Computed values

According to DFT (PBEsol), Ga2AlInSc4N8 (P2/m, #10) has an enthalpy of formation of -1.1 eV atom⁻¹.

At the MACE-MPA-0 (machine-learned potential) level, CdMgSSe (P3m1) shows an enthalpy of formation of -1.0 eV atom⁻¹.

In the lab, Ti2MgO5 (Cmcm) shows a formation enthalpy of -2509.3 kJ/mol (298 K, solution calorimetry). According to DFT (r2SCAN), karrooite (Ti2MgO5) has an enthalpy of formation of -3.3 eV atom⁻¹.

According to DFT (PBEsol), PtHfSi (Pnma, #62) has an enthalpy of formation of -1.2 eV atom⁻¹.

At the DFT (PBEsol) level, GaIn3Sb4 (Amm2, #38) shows an enthalpy of formation of -0.1 eV atom⁻¹.

According to PET-OMat-S (machine-learned potential), ZnHg4Se5 (R3m, #160) has an enthalpy of formation of -0.3 eV atom⁻¹.

At the optB88-vdW level, MoWTe4 (Pm, #6) (remark: doubtful: it includes the strain energy of another functional's geometry) shows an enthalpy of formation of -0.1 eV atom⁻¹.

At the PET-OMat-S (machine-learned potential) level, Cd2AsPTe6 (Cm, #8) (remark: doubtful: it includes the strain energy of another functional's geometry) shows an enthalpy of formation of 0.0 eV atom⁻¹.

According to DFT (PBE), ZrHfCN (R3m, #160) (remark: doubtful: it includes the strain energy of another functional's geometry) has an enthalpy of formation of -1.5 eV atom⁻¹.

According to DFT (PBE), NiPtSi2 (Pmn21, #31) has an enthalpy of formation of -0.6 eV atom⁻¹.

According to rVV10, MgGe5O6 (Pmm2, #25) has an enthalpy of formation of -1.4 eV atom⁻¹.

At the revTPSS level, HgPdCs2ICl5 (I4mm, #107) (remark: doubtful: it includes the strain energy of another functional's geometry) shows an enthalpy of formation of -1.1 eV atom⁻¹.

As measured, Ta2O5 (phase not stated) has a formation enthalpy of -3.0308 eV/atom (298 K). At the SevenNet-0 (machine-learned potential) level, Ta2O5 (Cmmm) shows an enthalpy of formation of -2.9 eV atom⁻¹.

At the DFT (r2SCAN) level, SnSiC2 (Cm, #8) shows an enthalpy of formation of 0.2 eV atom⁻¹.

According to DFT (r2SCAN), Al2Zr4SbP (Pm, #6) (remark: doubtful: it includes the strain energy of another functional's geometry) has an enthalpy of formation of -0.8 eV atom⁻¹.

At the DFT (PBE) level, a 2D sheet of SnGeSe4 shows an enthalpy of formation of -0.2 eV atom⁻¹.

According to DFT (PBE), WMoSi4 (Cmmm, #65) has an enthalpy of formation of -0.4 eV atom⁻¹.

In experiments on SnSb2Te4 (R-3m), the formation enthalpy is -143.6 kJ/mol (powder, 298 K, EMF of concentration cells). At the DFT-LDA level, SnSb2Te4 (R-3m, #166) (remark: doubtful: it includes the strain energy of another functional's geometry) shows an enthalpy of formation of -0.1 eV atom⁻¹.

According to DFT (PBE), Pd3Sb2Se2 (C2/m, #12) has an enthalpy of formation of -0.3 eV atom⁻¹.

Experimentally, PbSe (Fm-3m) has a formation enthalpy of -103 kJ/mol (cubic). According to DFT (PBEsol), rock-salt PbSe has an enthalpy of formation of -0.5 eV atom⁻¹.

Experimentally, HfN (Fm-3m) has a formation enthalpy of -88.2 kcal/mol (B1, 298 K). At the PW91 level, rock-salt HfN (Fm-3m, #225) (remark: doubtful: it includes the strain energy of another functional's geometry) shows an enthalpy of formation of -1.8 eV atom⁻¹.

At the revPBE level, CoNiSi2 (P21) (remark: doubtful: it includes the strain energy of another functional's geometry) shows an enthalpy of formation of -0.5 eV atom⁻¹.

At the r2SCAN+D3(BJ) level, SnLi2Pb (Fm-3m, #225) (remark: doubtful: it includes the strain energy of another functional's geometry) shows an enthalpy of formation of -0.3 eV atom⁻¹.

According to LAK, PbBiK (Imma, #74) (remark: doubtful: it includes the strain energy of another functional's geometry) has an enthalpy of formation of -0.3 eV atom⁻¹.

At the PBE+D3(BJ) level, GaInN2 (Pmn21, #31) (remark: doubtful: it includes the strain energy of another functional's geometry) shows an enthalpy of formation of -0.2 eV atom⁻¹.

According to DFT-LDA, VCu3SeS3 (R3m, #160) has an enthalpy of formation of -0.6 eV atom⁻¹.

At the DFT (PBEsol) level, Bi4Se3SI4 (Pm, #6) shows an enthalpy of formation of -0.5 eV atom⁻¹.

According to DFT (PBE), AlInAsSb (Pm, #6) has an enthalpy of formation of -0.2 eV atom⁻¹.

At the PBE+D3(BJ) level, Ag3AuIn4N4I4 (C2) shows an enthalpy of formation of 0.1 eV atom⁻¹.

According to rVV10, SnGeBi4Te8 (P-1, #2) has an enthalpy of formation of -0.2 eV atom⁻¹.

At the DFT (PBEsol) level, GeBiTe2 (R-3m) shows an enthalpy of formation of -0.1 eV atom⁻¹.

According to PET-OMat-S+D3(BJ) (machine-learned potential), Ga3In3Se4Te2 (Cm, #8) has an enthalpy of formation of -0.4 eV atom⁻¹.